Computed values

compound & symmetry & system & method & remark & calculated electronic band gap [eV] & observed \\
\hline
CaYIr2Ga & Imm2 & +4.5% shear strain between [001] and [100] & OFR2 & - & 0.0 & - \\
ZrPt6Al & P4/mmm & - & hybrid DFT (HSE06) & - & 0.0 & - \\
monoclinic TiB$_3$N$_4$ & Pm & - & GFN1-xTB (tight binding) & - & 0.0 & - \\
3R-copper aluminum oxide & - & -0.8% uniaxial strain along [11-20] & hybrid DFT (HSE06) & - & 3.5 & - \\
tetragonal Ti$_2$Ru$_3$Al & P4/mmm & +2.4% biaxial strain in the (001) plane & DFT (r2SCAN) & - & 0.0 & - \\
Nb2CrMn3 & P4/mmm & - & WC & - & 0.0 & - \\
tetragonal NaCa$_2$SbO & P4/mmm & on the lattice of NaCa2AsO & hybrid DFT (HSE06) & - & 1.1 & - \\
orthorhombic Mg$_2$CdSe$_2$Te & Cmc2$_1$ & -3% uniaxial strain along [100] & DD-RSH-CAM+SOC & - & 3.1 & - \\
trigonal NaTlAg$_2$Te$_2$ & P$\bar{3}$m1 & - & DFT (PBEsol) & - & 0.2 & - \\
Ca3AgIn2 & P4/mmm & - & DFT-LDA & - & 0.0 & - \\
YScCTe & P63mc & on the lattice of YScCSe & DFT (r2SCAN) & - & 0.0 & - \\
monoclinic Cd$_2$Zr$_3$O$_8$ & C2/m & -2.4% uniaxial strain along [001] & DFT (PBEsol) & - & 3.3 & - \\
tetragonal BaLa$_3$Pd & I4mm & on the lattice of BaSr3Pd & hybrid DFT (HSE06) & - & 0.0 & - \\
tetragonal thorium nitride bromide & P4/nmm & -1.5% biaxial strain in the (001) plane & hybrid DFT (HSE06) & doubtful: it relaxed to a cell whose proportions differ from the given one's by over 8% & 3.7 & - \\
BaGa2Sn3 & P6/mmm & - & HISS+SOC & - & 0.0 & - \\
orthorhombic silver sulfate & Fddd & - & r2SCAN0+SOC & - & 3.9 & optical gap = 3.86 eV (at room temperature, by diffuse reflectance, on a polycrystalline sample) \\
cuprite cuprous oxide & - & +1.5% biaxial strain in the (111) plane & RS-DDH & - & 1.6 & unstrained Cu2O (Pn-3m): band gap = 2.17 eV \\
TaV2N3 & P31m & - & hybrid DFT (HSE06) & - & 0.0 & - \\
Ti3ReAu2 & P4/mmm & - & hybrid DFT (HSE06) & - & 0.0 & - \\
monoclinic Ag$_6$AsPS$_8$ & Pm & -2.4% uniaxial strain along [100] & WC & - & 0.6 & - \\
rhombohedral InBP$_2$ & R3m & -1.2% uniaxial strain along [1-100] & DFT (PBEsol) & - & 0.0 & - \\
orthorhombic HfPb$_2$GeO$_8$ & Cmm2 & - & hybrid DFT (HSE06) & - & 1.8 & - \\
Sn7Si5C2 & R3m & - & hybrid DFT (HSE06) & - & 0.0 & - \\
triclinic ordered SrSi$_{1.5}$Ge$_{0.5}$O$_5$ & P$\bar{1}$ & - & DD-r2SCANH & - & 7.6 & - \\